DFT results

ordered Ga0.75Al0.25P in #121, same cell size and shape as Ga3AlAs4 by DFT (PBEsol) => computed minimum direct band gap 1.153 eV
IrPtNiAl3 in #99 by PET-OMat-S (machine-learned potential) => modulus of rigidity (Hill average) 68.38 GPa, Hill-averaged Young's modulus 182.8 GPa, elastic tensor component C11 259.8 GPa, elastic tensor component C12 142.2 GPa, elastic tensor component C13 165.5 GPa, elastic tensor component C33 214.7 GPa
L21 HfNi2Ga by r2SCAN meta-GGA => density of electronic states g(E) within roughly 0.2 eV on either side of the Fermi level 0.658 states/eV per atom, average vF 3.748 10⁵ m/s
Al3PAsSb in #44 by PET-OMAD-S (machine-learned potential) => modulus of rigidity (Hill average) 32.75 GPa, Hill-averaged Young's modulus 84.18 GPa, Poisson's ratio (Hill) 0.285, Vickers hardness (empirical model) 4.945 GPa, longitudinal sound speed in the polycrystalline material 5.524 km s⁻¹, shear sound speed (polycrystalline) 3.028 km s⁻¹
LiBaAs in P63/mmc by PET-OMAD-S (machine-learned potential) (remark: without LO-TO splitting) => highest optical phonon frequency at Γ 337 cm⁻¹
alpha-MoB2 in P6/mmm, at 16 GPa by PET-MAD-S 1.6 (machine-learned potential) => minimum optical phonon frequency ω_min at the Γ point (imaginary modes negative) 370.0 cm⁻¹
HfSiC2 in P-4m2, +2% biaxial strain in the (001) plane by DFT (PBEsol) => volume per atom 13.2 Å3/atom
HfMoWC2 in #160 by DFT (PBEsol) => density of electronic states g(E) within roughly 0.2 eV on either side of the Fermi level 0.670 states/eV per atom, unscreened plasma energy averaged over polarisation directions 4.826 eV, basal-plane Drude plasma energy ħω_p 4.737 eV, c-axis Drude plasma frequency 4.999 eV, product of resistivity and electron mean free path, averaged over directions 9.052 10⁻¹⁶ Ω m², ab-plane ρ × λ 9.140 10⁻¹⁶ Ω m²
zinc-blende GaSb in F-43m, at 2 GPa by B3PW91 => computed band gap Eg 1.34 eV; vs experiment: GaSb (sphalerite, F-43m) at ambient pressure: band gap 0.72 eV (at Γ)
A15 V3Sn in Pm-3n by DFT (PBEsol) => incompressibility 179 GPa
ZrNi2Si2 in #69 by PET-OMAD-S (machine-learned potential) => volume per atom 13.4 Å3/atom; vs experiment: ZrNi2Si2 (I4/mmm): volume 13.61 Å³/atom (diffraction)
ordered Mg0.5Zn0.5Se in #156 by PET-MAD-S 1.6+D3(BJ) (machine-learned potential) (remark: without LO-TO splitting) => highest optical phonon frequency at Γ 302 cm⁻¹